DFT results

Sr$_3$La$_3$P$_3$TeSe$_2$ (Cm, no. 8) by SevenNet-l3i5 (machine-learned potential) => shear modulus (Hill average) 28.65 GPa, Young's modulus (Hill average) 72.64 GPa, highest zone-centre vibration of the computed cell 239.5 cm⁻¹, energy of mixing from SrLaPSe and SrLaPTe in the R3m structure 5.570 meV/atom, Poisson's ratio (Hill average) 0.268, longitudinal speed of sound in a polycrystal 4.349 km/s
LiTiPtAl (F$\bar{4}$3m, no. 216) by DFT-PBEsol => shear modulus (Hill average) 89.33 GPa, Young's modulus (Hill average) 222.8 GPa, elastic constant C11 216.3 GPa, elastic constant C12 112.0 GPa, elastic constant C44 128.1 GPa
SbNO (I2$_1$2$_1$2$_1$, no. 24) by PET-OMAD-S (machine-learned potential) => shear modulus (Hill average) 11.49 GPa, Young's modulus (Hill average) 29.24 GPa, Poisson's ratio (Hill average) 0.273, longitudinal speed of sound in a polycrystal 2.964 km/s, transverse speed of sound in a polycrystal 1.657 km/s, elastic Debye temperature 202.1 K
Mo4Ag (I4/m) by DFT-PBEsol => shear modulus (Hill average) 69.62 GPa, Young's modulus (Hill average) 190.1 GPa, elastic constant C11 327.3 GPa, elastic constant C12 168.2 GPa, elastic constant C13 195.2 GPa, elastic constant C33 348.4 GPa
BaLaCu$_2$Zn$_2$ (P$\bar{3}$m1, no. 164) by PET-OMAD-S (machine-learned potential) (remark: doubtful: it relaxed to a cell whose proportions differ from the given one's by over 8%) => shear modulus (Hill average) 13.16 GPa, Young's modulus (Hill average) 35.94 GPa, elastic constant C11 72.69 GPa, elastic constant C12 43.79 GPa, elastic constant C13 29.12 GPa, elastic constant C33 58.95 GPa
AgBiF4 (P4/mmm) by DFT-PBEsol => shear modulus (Hill average) 24.32 GPa, Young's modulus (Hill average) 66.28 GPa, elastic constant C11 137.9 GPa, elastic constant C12 69.98 GPa, elastic constant C13 53.86 GPa
ordered Mg$_{0.2}$Cd$_{0.8}$O (I$\bar{4}$, no. 82) by DFT-PBEsol => shear modulus (Hill average) 20.78 GPa, Young's modulus (Hill average) 58.57 GPa, elastic constant C11 128.7 GPa, elastic constant C12 91.93 GPa, elastic constant C13 101.8 GPa
CaSnO$_3$ (Cmcm, no. 63) by DFT-PBEsol => shear modulus (Hill average) 71.72 GPa, Young's modulus (Hill average) 184.0 GPa, highest zone-centre vibration of the computed cell 667.3 cm⁻¹, Poisson's ratio (Hill average) 0.283, longitudinal speed of sound in a polycrystal 6.482 km/s, transverse speed of sound in a polycrystal 3.568 km/s; vs observed: CaSnO3 (Pnma): shear modulus 88 GPa (powder, ultrasonic interferometry); CaSnO3 (orthorhombic, Pnma): longitudinal speed of sound 6.97 km/s (polycrystal); CaSnO3 (perovskite structure, Pnma): transverse speed of sound 3.87 km/s (polycrystal)
HfNbPd (P4/nmm, no. 129) by PET-OMat-S (machine-learned potential) => shear modulus (Hill average) 38.55 GPa, Young's modulus (Hill average) 105.6 GPa, elastic constant C11 173.8 GPa, elastic constant C12 101.9 GPa, elastic constant C13 114.7 GPa, elastic constant C33 210.7 GPa
IrNiSi$_2$ (Pmm2, no. 25) by PET-OMat-S (machine-learned potential) => shear modulus (Hill average) 85.38 GPa, Young's modulus (Hill average) 224.4 GPa, Poisson's ratio (Hill average) 0.314, longitudinal speed of sound in a polycrystal 5.624 km/s, transverse speed of sound in a polycrystal 2.927 km/s, elastic Debye temperature 416.9 K
AgCuHgSnS4 (I-4) by DFT-PBEsol => shear modulus (Hill average) 19.65 GPa, Young's modulus (Hill average) 53.79 GPa, elastic constant C11 84.68 GPa, elastic constant C12 61.88 GPa, elastic constant C13 60.04 GPa, elastic constant C33 80.89 GPa
Cu2AuAg6Sn3 (C2/m) by PET-OMAD-S (machine-learned potential) => shear modulus (Hill average) 19.24 GPa, Young's modulus (Hill average) 54.12 GPa, highest zone-centre vibration of the computed cell 170.4 cm⁻¹, Poisson's ratio (Hill average) 0.406, longitudinal speed of sound in a polycrystal 3.387 km/s, transverse speed of sound in a polycrystal 1.347 km/s
MgAsSe$_3$ (R$\bar{3}$, no. 148) by rVV10 => shear modulus (Hill average) 16.26 GPa, Young's modulus (Hill average) 41.07 GPa, elastic constant C11 80.23 GPa, elastic constant C12 23.81 GPa, elastic constant C13 11.50 GPa, elastic constant C33 33.63 GPa
Cr$_2$Ni$_3$AuPd$_2$ (Fmmm, no. 69) by SevenNet-0 (machine-learned potential) => shear modulus (Hill average) 62.46 GPa, Young's modulus (Hill average) 166.9 GPa, highest zone-centre vibration of the computed cell 240.7 cm⁻¹, Poisson's ratio (Hill average) 0.336, longitudinal speed of sound in a polycrystal 4.869 km/s, transverse speed of sound in a polycrystal 2.420 km/s
Ga$_2$Al$_2$BN$_5$ (R3m, no. 160) by PET-OMAD-S (machine-learned potential) => shear modulus (Hill average) 85.00 GPa, Young's modulus (Hill average) 224.2 GPa, elastic constant C11 302.4 GPa, elastic constant C12 195.0 GPa, elastic constant C13 97.45 GPa, elastic constant C33 482.2 GPa
Sc4Pd3PtBi4 (P-43m) by DFT-r2SCAN => shear modulus (Hill average) 42.28 GPa, Young's modulus (Hill average) 111.0 GPa, elastic constant C11 145.3 GPa, elastic constant C12 75.30 GPa, elastic constant C44 47.96 GPa, Poisson's ratio (Hill average) 0.312